Calculated properties

We ran PBEsol on V2MoFe [Fm-3m] (remark: without LO-TO splitting) and found that its highest phonon wavenumber at q = 0 (without LO–TO splitting) is 269 cm⁻¹.
We ran r²SCAN on Ta5Mn3 [P4/mmm] (+0.75% uniaxial strain along [001]) and found that its mean density of states in a window of roughly ±0.2 eV centred on EF is 0.313 states/eV per atom, its E_strain is 0.810 meV/atom and its uniaxial stress σ (positive in tension) is 2.382 GPa.
When ordered Ta0.5Nb0.5S2 [P-3m1, no. 164] (+2% biaxial strain parallel to (0001)) is calculated with HSE12s, the mean density of states in a window of roughly ±0.4 eV centred on EF is 0.616 states/eV per atom.
When uranium copper arsenide (UCuAs2) [P4/nmm, no. 129] (ε_biax = +1.5% in the (001) plane, all other strains zero) is calculated with HSE06, the net magnetic moment μ is 0.5 μB/atom. Measurements on UCuAs2 (P4/nmm) find a net moment of 0.318 μB/atom (by magnetic measurements, on a single crystal).
When Pb4Te2SSe [Cm, no. 8] is calculated with HSE06, the conduction-band effective mass is 0.40 m₀.
When the Cr-Ni compound Cr7Ni [Im-3m, no. 229] is calculated with PBEsol (remark: doubtful), the softest optical mode frequency at q = 0 (negative if unstable) is 134.1 cm⁻¹.
When Ba2IrRhSb2F2 [P-4m2, no. 115] is calculated with rev-vdW-DF2, the theoretical energy band gap is 0.0 eV.
We ran r²SCAN+D3(BJ) on AgC4P3 [Ima2, no. 46] and found that its volume per atom is 20 Å³ per atom.
When the Mg-Au-Ag compound MgAu5Ag2 [I4/mmm, no. 139] is calculated with r²SCAN, the K0 is 128 GPa.
When cobalt selenide (CoSe2) [C2/m, no. 12] is calculated with r²SCAN+rVV10, the theoretical energy band gap is 0.0 eV. In the lab, CoSe2 (phase not stated) shows a band gap of 0 eV (a metal, no gap).
We ran r²SCAN on the Cu-Ag-Bi compound CuAg6Bi2 [P-62m, no. 189] (with the lattice vectors of CuAg6Sb2) and found that its average nearest-neighbor distance is 2.654 Å and its mean Bi-site bond distance (CN = 9) is 2.961 Å.
We ran HSE06 on VZr3S7Se [P3m1, no. 156] and found that its theoretical energy band gap is 0.2 eV.
We ran PET-OMAD-S (machine-learned potential) on the Hf-Sc-Zn compound HfScZn4 [P63mc, no. 186] and found that its elastic constant C44 is 49.15 GPa, its Poisson's ratio νH in the Hill approximation is 0.274, its polycrystalline longitudinal sound velocity is 4.454 km s⁻¹, its isotropic aggregate VS is 2.486 km s⁻¹ and its Debye temperature (elastic) is 327.4 K.
We ran r²SCAN on the Ni-Sn compound Ni5Sn2 [P4/mmm, no. 123] and found that its volume per atom is 14 Å³ per atom.
We ran r²SCAN+D3(BJ) on niobium sulfide (NbS2) [P-6m2, no. 187] and found that its density ρ is 4.165 g/cm³, its average nearest-neighbor distance is 2.470 Å, its lattice parameter a is 3.330 Å, its c-axis length is 6.519 Å and its mean Nb-site bond distance (CN = 6) is 2.470 Å. In experiments on NbS2 (P-6m2), a = 3.29 Å (film, 1 layer, 30 K, LEED). In experiments on NbS2 (rhombohedral, R3m), the density is 4.4 g/cm³ (298 K).
When La2AsN [P4/mmm, no. 123] (under uniaxial strain of +2.4% in the [110] direction) is calculated with PBEsol+D3, the volume per atom is 24 Å³ per atom.